Simulation summary

Formula; Symmetry; Functional; Remark; Volume [Å³ per atom]; experiment
Al3P2As; P3m1, No. 156; DFT-LDA; -; 20.8; -
RuC2; Pmmn; vdW-DF; doubtful: it relaxed to a cell whose proportions differ from the given one's by over 8%; 10.3; -
face-centered tetragonal In; -; DFT (PBEsol); -; 25.6; volume 26.02 Å³/atom (diffraction)
AlN; -; PBE+D4; -; 10.4; volume 10.43 Å³/atom (diffraction)
Al5RhTa2; P4/mmm, No. 123; optB86b-vdW; -; 15.7; -
OsSi; Pm-3m, No. 221; DFT (PBEsol); -; 12.7; OsSi (P213): volume 13.22 Å³/atom (diffraction)
AgRu3; P4/mmm, No. 123; DFT (PBEsol); -; 14.2; -
GaAgTe2; I-42d, No. 122; DFT (PBE); -; 31.5; volume 29.51 Å³/atom (diffraction)